rev-vdW-DF2 predicts that ZrTaSeTe3 (P3m1) has a V/N of 27.0 A^3/atom.
SOGGA11 gives Ca2PdIrIn (Pmmm) (1 + 1 superlattice) (remark: doubtful: it includes the strain energy of another functional's geometry) an enthalpy of formation of -0.54 eV per atom.
DFT-HSE06 predicts that Cd2Hg2SeTe3 (P3m1) (superlattice period 4 + 4) has a calculated E_gap of 0.19 eV.
PET-OMat-S (machine-learned potential) predicts that CaPdAlGe (R3m) has an enthalpy of formation of -0.62 eV per atom.
SevenNet-l3i5 (machine-learned potential) predicts that Ru2P2SeS (Pc) (superlattice period 2 + 2) has a Debye characteristic temperature from elastic data of 411.7 K.
MACE-MPA-0 (machine-learned potential) predicts that SrCaGe2N2 (P2_1/m) (superlattice period 2 + 2) has a shear modulus (VRH average) of 32.24 GPa, a Hill-averaged Young's modulus of 82.70 GPa, a Poisson's ratio (Voigt–Reuss–Hill average) of 0.282, an aggregate compressional wave velocity V_P of 4.732 km s⁻¹, a shear sound speed (polycrystalline) of 2.605 km s⁻¹ and a Debye characteristic temperature from elastic data of 332.8 K.
DFT-PBEsol predicts that Zr3SiB (Cmcm) has a V/N of 17.5 A^3/atom.
DFT-HSE06 gives ordered Mo1.5W1.5Si (R-3) (superlattice period 2 + 2) an electronic DOS in a window of about ±0.4 eV centered on the Fermi energy of 0.369 states/eV per atom.
DFT-HSE06 gives RbTlF2 (Pmmn) (2 + 2 superlattice) a calculated E_gap of 4.52 eV.
DFT-HSE06 gives In2Ga2P2AsSb (C2) (superlattice period 3 + 3) an average nearest-neighbor distance around In (CN = 4) of 2.617 angstrom and an average nearest-neighbor distance around Ga (CN = 4) of 2.493 angstrom.
DFT-r2SCAN predicts that Hf2Zr2C3S (Cmm2) (superlattice period 2 + 2) has a ρ of 9.053 g/cc, a ⟨d_NN⟩ of 2.334 angstrom, a unit-cell edge length a of 6.875 angstrom, a lattice constant b of 9.619 angstrom, a cell parameter along the c axis of 6.741 angstrom and an average nearest-neighbor distance around Hf (CN = 6) of 2.396 angstrom.
DFT-r2SCAN predicts that TaWAs2 (P21/c) (2 + 2 superlattice) has a ρ of 12.48 g/cc, a ⟨d_NN⟩ of 2.556 angstrom, a unit-cell edge length a of 6.996 angstrom, a lattice constant b of 6.317 angstrom, a cell parameter along the c axis of 6.200 angstrom and an angle β between the conventional lattice vectors a and c of 90.19 °.
PBEsol+DMFT gives hexagonal Ni3Sn a largest local d moment surviving at long times in the paramagnet of 0.088 Bohr magnetons, a largest unscreened (instantaneous) d-shell local moment of 0.985 Bohr magnetons and a ratio of the quasiparticle effective mass to the band mass of 1.514.
DFT (LDA) predicts that Sc3AsS2 (Immm) has a calculated E_gap of 0.00 eV.
mTASK predicts that Rh4CuAl3 (Pmmm) has an electronic DOS in a window of about ±0.4 eV centered on the Fermi energy of 0.355 states/eV per atom.
MACE-MPA-0 (machine-learned potential) predicts that Zr2Sc2Co3Ga (P4mm) (superlattice period 2 + 2) has a B_0 of 110 GPa.
DFT (LDA) predicts that Mg2Ag2AsP (P4/nmm) (4 + 4 superlattice) (remark: doubtful: it includes the strain energy of another functional's geometry) has an enthalpy of formation of -0.26 eV per atom.
WC predicts that ZrIr2Cu (P4/mmm) (remark: doubtful: the average over energy may be far from the value at the Fermi level itself, and can even change the other way) has an electronic DOS in a window of about ±0.4 eV centered on the Fermi energy of 0.728 states/eV per atom.
PET-MAD-S 1.6 (machine-learned potential) gives AgCu2I2Br2 (P-42m) (superlattice period 2 + 2) an enthalpy of formation of -0.45 eV per atom.
optB88-vdW gives a 2D sheet of Sb2SSe2 (bilayer, 0° twist, Se atop Se) a conduction band minimum below the vacuum level of 5.11 eV.
vdW-DF3-opt1 gives Ti3Hf (P63/mmc) (remark: doubtful: it includes the strain energy of another functional's geometry) an enthalpy of formation of 0.02 eV per atom.
DFT (LDA) gives Ru3Co2Ni (P3m1) a magnetization M of 0.58 Bohr magnetons per atom.
DFT-r2SCAN gives AgAuCu2Co2Sn2 (Pmmm) (superlattice period 2 + 2) a magnetization M of 0.42 Bohr magnetons per atom.
DFT-HSE06 gives aluminium telluride (I4_1md) a calculated E_gap of 2.45 eV. In experiments on Al2Te3 (phase not stated), the band gap is 2.4 eV.
DFT-r2SCAN gives Pd3Pt3Cu4 (P2/m) (1 + 1 superlattice) an average nearest-neighbor distance around Pd (CN = 12) of 2.735 angstrom and an average nearest-neighbor distance around Pt (CN = 12) of 2.735 angstrom.
DFT (LDA) gives A15 Ta3Au (Pm-3n) (remark: doubtful: it includes the strain energy of another functional's geometry) an enthalpy of formation of -0.05 eV per atom.
MACE-MPA-0 (machine-learned potential) predicts that Ag2PbS3 (Cmc2_1) has an enthalpy of formation of -0.09 eV per atom.
PET-OMat-S (machine-learned potential) gives Mg2Rh2Ga3 (C2/m) a Debye characteristic temperature from elastic data of 306.4 K.
RPA@PBEsol predicts that MnRhCoAl (F-43m) (remark: doubtful: it includes the strain energy of another functional's geometry) has an enthalpy of formation of -0.49 eV per atom.
DFT-PBEsol gives CaIrPtSi2 (P4/nmm) an electronic DOS in a window of about ±0.4 eV centered on the Fermi energy of 0.369 states/eV per atom.
MVS gives Zr2Ti2Ag (Cmme) (superlattice period 2 + 2) (remark: doubtful: the cells may differ in a second way, such as a distortion that only some of them made, so their differences needn't come from the stated change) an electronic DOS in a window of about ±0.4 eV centered on the Fermi energy of 0.956 states/eV per atom.
MACE-MPA-0+D3(BJ) (machine-learned potential) predicts that wurtzite gallium(III) phosphide (P6_3mc) has a single-crystal elastic constant C44 of 33.54 GPa, a Poisson's ratio (Voigt–Reuss–Hill average) of 0.294, a Vickers hardness predicted by an empirical model of 6.129 GPa, an aggregate compressional wave velocity V_P of 5.819 km s⁻¹, a shear sound speed (polycrystalline) of 3.143 km s⁻¹ and a Debye characteristic temperature from elastic data of 382.5 K. When GaP (F-43m) is measured, the Poisson's ratio is 0.31 (single crystal), the Knoop hardness is 9.5 GPa, the longitudinal speed of sound is 6.32 km/s (298 K) and the transverse speed of sound is 3.75 km/s. When GaP (zincblende, F-43m) is measured, the Debye temperature is 445 K.